Calculated properties

Q: What does r2SCAN meta-GGA give for intermetallic AgAu₂Al (Cm)?
A: The formation energy is -0.20 eV per atom.

Q: What does PET-OMat-S (machine-learned potential) give for ScZr2MgN (P4/mmm)?
A: The shear modulus (Hill average) is 74.15 GPa, the Young's modulus (Hill average) is 182.1 GPa, the elastic constant C11 is 230.9 GPa, the elastic constant C12 is 66.37 GPa, the elastic constant C13 is 57.85 GPa and the elastic constant C33 is 185.7 GPa.

Task: estimate the rMS-RPBEl result for intermetallic Hf₂ZrGa₃ (Cmmm) (+1.5% biaxial strain in the (001) plane).
Answer: volume 18.6 Å³ per atom

Q: What does HSE06 hybrid DFT give for intermetallic CaSc₂Pd₃ (P4/mmm)?
A: The lowest optical phonon at the zone centre (negative if imaginary) is 59.40 cm⁻¹.

Task: estimate the r2SCAN meta-GGA result for the beryllium lithium vanadium oxide BeLiVO₄ (I-4) (+1.5% biaxial strain in the (100) plane).
Answer: static dielectric constant 7.5

Task: estimate the r2SCAN meta-GGA result for IrCuIn4 (P4/mmm).
Answer: resistivity at 300 K 10.3 μΩ cm

Q: What does SevenNet-0+D3(BJ) (machine-learned potential) give for ZrSb₂O₆F₂ (P-3m1)?
A: The elastic constant C44 is 23.86 GPa and the Poisson's ratio (Hill average) is 0.279.

Task: estimate the DFT (PBEsol) result for YZnSbO (P4/nmm) (remark: doubtful: the gap is so narrow that the bands may be inverted).
Answer: hole mass (harmonic mean over directions) 0.301 m_e

Task: estimate the DD-PBE0+SOC result for LaYO₃ (lanthanum yttrium oxide) (P-6m2).
Answer: calculated band gap 4.31 eV

Q: What does r2SCAN+D3(BJ) give for V2Te (P4/nmm) (on the lattice of Ta2Te)?
A: The density of states within about 0.2 eV of the Fermi level is 0.785 states/eV per atom.

Q: What does DFT (PBEsol) give for Li₂AgPSeS₃ (Cm)?
A: The longitudinal speed of sound in a polycrystal is 4.143 km/s, the transverse speed of sound in a polycrystal is 1.978 km/s and the elastic Debye temperature is 243.7 K.

Q: What does EV93 give for the yttrium scandium copper oxide YScCu₂O₄ (P-3m1) (remark: doubtful)?
A: The hole mass (harmonic mean over directions) is 5.576 m_e.

Q: What does r2SCAN meta-GGA give for WC-type ruthenium monoboride (+2.4% biaxial strain in the (11-20) plane)?
A: The lattice constant a is 2.899 Å, the lattice constant c is 2.913 Å, the density is 8.934 g/cm³, the mean distance to the nearest neighbour is 2.199 Å, the shortest distance from Ru to its first shell of neighbours is 2.199 Å and the longest distance from Ru to its first shell of neighbours is 2.223 Å.
Experiment gives unstrained RuB (P-6m2) a = 2.851, c = 2.855 Å (experimental value quoted from the source's ref. 10).

Q: What does HSE06 hybrid DFT give for YScAg2 (Fm-3m)?
A: The calculated band gap is 0.00 eV.

Task: estimate the HSE12 result for the palladium nickel indium antimonide PdNi₂InSb (P3m1).
Answer: density of states within about 0.2 eV of the Fermi level 0.342 states/eV per atom

Q: What does r2SCAN meta-GGA give for the calcium lanthanum sulfide Ca₂LaS₃ (P-3m1)?
A: The formation energy is -2.43 eV per atom.

Task: estimate the PET-OMAD-S (machine-learned potential) result for Sc2Y (I4/mmm).
Answer: formation energy 0.06 eV per atom

Q: What does TASK give for scheelite-type LuVO4 (I41/a) (+3% shear strain between [100] and [001])?
A: The calculated band gap is 3.28 eV.
As measured, unstrained LuVO4 (I41/amd) has a band gap of 3.87 eV (luminescence excitation spectra).

Q: What does MACE-MPA-0 (machine-learned potential) give for the hafnium niobium oxide HfNbO₄ (I-4m2)?
A: The shear modulus (Hill average) is 41.25 GPa, the Young's modulus (Hill average) is 112.6 GPa, the elastic constant C11 is 249.9 GPa, the elastic constant C12 is 134.1 GPa, the elastic constant C13 is 94.73 GPa and the elastic constant C33 is 155.7 GPa.

Task: estimate the r2SCAN meta-GGA result for the rubidium chromium sulfide RbCrS₂ (R3m) (+2% biaxial strain in the (10-10) plane).
Answer: net magnetic moment 0.75 μB per atom

Q: What does DFT (PBEsol) give for W₃NbSi₂C₆ (P3m1) (remark: without LO-TO splitting)?
A: The highest zone-center phonon frequency is 760 cm⁻¹.

Q: What does r2SCAN meta-GGA give for Cu4TiTeS3 (Cm) (remark: doubtful)?
A: The hole mass (harmonic mean over directions) is 0.992 m_e.

Task: estimate the DFT (PBEsol) result for intermetallic ZrCu₆Al (P4/mmm).
Answer: calculated band gap 0.00 eV

Task: estimate the DFT-LDA result for ZrSn₂S₃Se₃ (P3m1) (-1% biaxial strain in the (0001) plane).
Answer: volume 22.8 Å³ per atom

Task: estimate the DFT (PBEsol) result for ZrHfN2 (Pmma).
Answer: lowest optical phonon at the zone centre (negative if imaginary) 131.4 cm⁻¹, electron-phonon coupling constant λ 0.352 and electrons' mean free path at 300 K 10.00 nm

Task: estimate the r2SCAN meta-GGA result for the tantalum ruthenium silicide TaRu₅Si₄ (P4/mmm) (at 2 GPa) (remark: without LO-TO splitting).
Answer: highest zone-center phonon frequency 462 cm⁻¹

Q: What does PET-MAD-S 1.6 (machine-learned potential) give for the lanthanum germanide La₃Ge (Pm-3m)?
A: The lowest optical phonon at the zone centre (negative if imaginary) is -39.95 cm⁻¹.

Task: estimate the BEEF-vdW result for SnSe (tin monoselenide) (R-3m) (remark: doubtful: it relaxed to a cell whose proportions differ from the given one's by over 8%).
Answer: lowest optical phonon at the zone centre (negative if imaginary) 41.93 cm⁻¹

Task: estimate the r2SCAN meta-GGA result for PdInSb (P4/nmm).
Answer: resistivity from phonons at 300 K (in the basal plane) 18.50 μΩ cm, resistivity from phonons at 300 K (along c) 32.57 μΩ cm, electron-phonon coupling constant λ 0.645 and electrons' mean free path at 300 K 6.402 nm

Q: What does HSE06 hybrid DFT give for FrNa₂AsO₄ (I-42m)?
A: The calculated smallest direct gap is 4.755 eV.

Q: What does r2SCAN meta-GGA give for the scandium carbide Sc₄C₃ (I-43d)?
A: The lattice constant a is 7.203 Å, the density is 3.837 g/cm³ and the mean distance to the nearest neighbour is 2.251 Å.
In the lab, it shows a = 7.207 Å.

Task: estimate the PET-MAD-S 1.6 (machine-learned potential) result for Zn₃HgS₃Te (Pmm2).
Answer: formation energy -0.71 eV per atom